crystal, space group, case, experimental value, functional, remark, calculated band gap [eV]
Sc2IrPt3, R-3m, -, -, LDA, -, 0.00
Cd2Zn4S2TeSe3, Cm, -, -, mTASK, -, 2.36
SnGe3Te4, Amm2, -, -, rVV10, doubtful: it relaxed to a cell whose proportions differ from the given one's by over 8%, 0.00
Fe2Pd3Ni, C2/m, "(100) surface, 7.9 Å film", -, PBEsol+DMFT, -, 0.00
Zr3NiCu2Al3 (10-10) surface, P-62m, 22.5 Å film, -, BEEF-vdW, -, 0.00
MgBeZnTe3 (11-20) surface, P3m1, 6.4 Å film, -, HSE06, -, 2.48
CoSbS3, C2/m, -, -, LDA (VWN), doubtful: the gap is so narrow that the bands may be crossed or inverted, 0.10
CsNa2F3, Immm, -, -, HSE12s, -, 8.10
SrSn4 (110) surface, Cmcm, 13.7 Å film, "bulk SrSn4 (Cmcm): band gap 0 eV (a metal, no gap)", r²SCAN, -, 0.00
Y2RuIn3 (10-10) surface, P6_3/mmc, 15.0 Å film, -, HSE06, -, 0.00
V4Cr2Mn3, P-3m1, -, -, WC, -, 0.00
Ta2WGe3Si3 (001) surface, C2, 6.6 Å film, -, HSE06, -, 0.00
Nb4N5 (100) surface, I4/m, 10.2 Å film, -, HSE06, -, 0.00
MnCo, Pmma, "(100) surface, 11.6 Å film", -, HSE06, -, 0.00
SrAs (11-20) surface, P-6m2, 14.4 Å film, -, HSE06, -, 0.37
FeSeS, P2_13, -, -, HSE06, -, 2.35
KHgTlTe (110) surface, F-43m, 8.5 Å film, -, GW (G₀W₀@r²SCAN), "doubtful: the cells may differ in a second way, such as a distortion that only some of them made, so their differences needn't come from the stated change", 1.96
TaV2Ru (110) surface, F-43m, 4.3 Å film, -, LDA, -, 0.00
BaZn2AlSn (100) surface, I4mm, 11.5 Å film, -, HSE12+SOC, -, 0.00
TiVO4 (001) surface, C2/m, 18.5 Å film, -, PBEsol, -, 0.00
Ca2Au6Sb, -, "(10-10) film, about 11 Å thick (on the ordered crystal's own axes), with Cu for the outermost Au", -, HSE06, -, 0.00
In8AlGaP6Sb4, C2, -, -, r²SCAN, -, 0.31
MgBeC, F-43m, -, -, HSE06, -, 1.66
TaSiGe, P3_112, -, "TaSiGe (phase not stated): band gap 0 eV (metallic, no gap)", LDA, -, 0.00